formula	symmetry	system	functional	remark	result	observed
TiV3In2Ge2	P3m1	-	r2SCAN	-	lattice constant a 3.399 Å; lattice constant c 14.18 Å; density 6.735 g/cm³; mean distance to the nearest neighbour 2.533 Å	-
C11b Ti2Pd	-	+0.5% axial strain in the [001] direction	r2SCAN	-	lattice constant a 3.098 Å; lattice constant c 9.996 Å; density 7.000 g/cm³; mean distance to the nearest neighbour 2.736 Å; shortest distance from Pd to its first shell of neighbours 2.736 Å; longest distance from Pd to its first shell of neighbours 2.736 Å	unstrained Ti2Pd (C11b, I4/mmm): a = 3.09, c = 10.084 Å
ZrSe3	P2_1/m	under biaxial strain of +3% in the (001) plane	r2SCAN+D3(BJ)	-	lattice constant a 5.588 Å; lattice constant b 3.872 Å; lattice constant c 9.322 Å; density 5.452 g/cm³; mean distance to the nearest neighbour 2.545 Å; shortest distance from Zr to its first shell of neighbours 2.747 Å	ZrSe3 (monoclinic quasi-1D ZrSe3, P21/m): a = 5.415, b = 3.753 Å (300 K, powder XRD, on the paper's own axes)
ordered In0.5Al0.5As	P3m1	-	HSE06	-	lattice constant a 4.151 Å; lattice constant c 6.839 Å; density 4.745 g/cm³; mean distance to the nearest neighbour 2.505 Å; shortest distance from As to its first shell of neighbours 2.457 Å; longest distance from As to its first shell of neighbours 2.644 Å	-
Nb4Ni3PtSi8	I-42m	-	r2SCAN	-	lattice constant a 5.063 Å; lattice constant c 17.61 Å; density 7.120 g/cm³; mean distance to the nearest neighbour 2.456 Å	-
Ga3Al2P4Sb	R3m	under biaxial strain of -0.75% in the (11-20) plane	r2SCAN	-	lattice constant a 3.937 Å; lattice constant c 48.16 Å; density 3.898 g/cm³; mean distance to the nearest neighbour 2.373 Å; shortest distance from Ga to its first shell of neighbours 2.339 Å; longest distance from Ga to its first shell of neighbours 2.622 Å	-
CrCo2Ge	P4/mmm	-	PBEsol	-	lattice constant a 3.928 Å; lattice constant c 2.970 Å; density 8.789 g/cm³; mean distance to the nearest neighbour 2.462 Å; shortest distance from Co to its first shell of neighbours 2.462 Å; longest distance from Co to its first shell of neighbours 2.970 Å	-
Au2CuAgIn4Te8	Amm2	under biaxial strain of +3% in the (001) plane	r2SCAN	-	lattice constant a 9.295 Å; lattice constant b 9.312 Å; lattice constant c 12.30 Å; density 6.380 g/cm³; mean distance to the nearest neighbour 2.736 Å; shortest distance from Ag to its first shell of neighbours 2.771 Å	-
Y4SeTe5	C2/m	-1.2% biaxial strain in the (010) plane	r2SCAN	-	lattice constant a 18.60 Å; lattice constant b 4.333 Å; lattice constant c 8.576 Å; density 5.312 g/cm³; mean distance to the nearest neighbour 2.987 Å; shortest distance from Se to its first shell of neighbours 3.052 Å	-
Ca3RhCu	P2_1/m	under biaxial strain of -0.8% in the (100) plane	r2SCAN	-	lattice constant a 7.792 Å; lattice constant b 4.223 Å; lattice constant c 8.082 Å; density 3.884 g/cm³; mean distance to the nearest neighbour 2.826 Å; shortest distance from Cu to its first shell of neighbours 2.334 Å	-
CH7N7O4	Pc	-1% biaxial strain in the (001) plane	r2SCAN+D3(BJ)	-	lattice constant a 3.354 Å; lattice constant b 7.207 Å; lattice constant c 13.96 Å; density 1.788 g/cm³; mean distance to the nearest neighbour 1.116 Å; shortest distance from O to its first shell of neighbours 1.222 Å	CH7N7O4 (Pc): a = 3.599 Å (single crystal, 293 K, single-crystal X-ray diffraction, on the paper's own axes)
TiSe2	P6_3mc	at 1 gigapascals	r2SCAN+D3(BJ)	-	lattice constant a 3.519 Å; lattice constant c 12.07 Å; density 5.278 g/cm³; mean distance to the nearest neighbour 2.539 Å; shortest distance from Se to its first shell of neighbours 2.537 Å; longest distance from Se to its first shell of neighbours 2.544 Å	TiSe2 (hexagonal, P-3m1) at ambient pressure: density = 5.26 g/cm³
HfTi2N3	C2/m	+1% biaxial strain in the (010) plane	r2SCAN	-	lattice constant a 9.812 Å; lattice constant b 4.329 Å; lattice constant c 6.222 Å; density 8.367 g/cm³; mean distance to the nearest neighbour 2.128 Å; shortest distance from Ti to its first shell of neighbours 2.084 Å	-
Ag3HfF7	Cm	-	PBEsol	-	lattice constant a 7.549 Å; lattice constant b 7.720 Å; lattice constant c 6.225 Å; density 6.697 g/cm³; mean distance to the nearest neighbour 2.113 Å; β of the conventional cell 119.8 °	-
Y3Ru2Zn4	C2/m	under biaxial strain of +1% in the (001) plane	r2SCAN	-	lattice constant a 10.96 Å; lattice constant b 4.177 Å; lattice constant c 8.509 Å; density 6.878 g/cm³; mean distance to the nearest neighbour 2.666 Å; shortest distance from Y to its first shell of neighbours 2.872 Å	-
Ag2AsOF5	Imm2	-	HSE06	doubtful: two programs disagree under PBEsol	lattice constant a 6.350 Å; lattice constant c 6.478 Å	-
Cu2C2N2SeS	Pm	-	PBEsol	-	lattice constant a 5.929 Å; lattice constant b 3.865 Å; lattice constant c 6.710 Å; density 3.380 g/cm³; mean distance to the nearest neighbour 1.488 Å; β of the conventional cell 112.0 °	-
In7Te	Fm-3m	-1.6% axial strain in the [111] direction	r2SCAN	doubtful: the k-mesh, or the interpolation on it, may be too coarse	lattice constant a 9.595 Å; density 7.005 g/cm³; longest distance from Te to its first shell of neighbours 3.415 Å; mean transverse strain 0.449 %	-
MgCu2-type TmAl2	-	-	PBEsol	-	lattice constant a 7.782 Å; density 6.284 g/cm³; mean distance to the nearest neighbour 2.910 Å	a = 7.78 Å (powder), density = 6.286 g/cm³ (X-ray density)
Mg2Hg3S5	I-4m2	-	r2SCAN	-	lattice constant a 4.138 Å; lattice constant c 28.77 Å; density 5.466 g/cm³; mean distance to the nearest neighbour 2.497 Å	-
CoAl6Ge2	P-6	-	r2SCAN	-	lattice constant a 6.689 Å; lattice constant c 3.783 Å; density 4.147 g/cm³; mean distance to the nearest neighbour 2.446 Å; shortest distance from Co to its first shell of neighbours 2.346 Å; longest distance from Co to its first shell of neighbours 2.491 Å	-
σ-Ta2Al	P4_2/mnm	-	r2SCAN	-	lattice constant a 9.905 Å; lattice constant c 5.195 Å; density 12.67 g/cm³; mean distance to the nearest neighbour 2.655 Å; shortest distance from Al to its first shell of neighbours 2.680 Å; longest distance from Al to its first shell of neighbours 3.065 Å	a = 9.828, c = 5.232 Å (Nb2Al type), density = 12.774 g/cm³ (X-ray)
Gd2C	R-3m	-1% uniaxial strain along [0001]	PBEsol	-	lattice constant a 3.593 Å; lattice constant c 18.10 Å; density 8.035 g/cm³; mean distance to the nearest neighbour 2.468 Å; shortest distance from C to its first shell of neighbours 2.468 Å; longest distance from C to its first shell of neighbours 2.468 Å	-
Ag2InBS4	I-4	-	HSE06	-	lattice constant a 5.665 Å; lattice constant c 10.09 Å; density 4.814 g/cm³; mean distance to the nearest neighbour 2.163 Å	-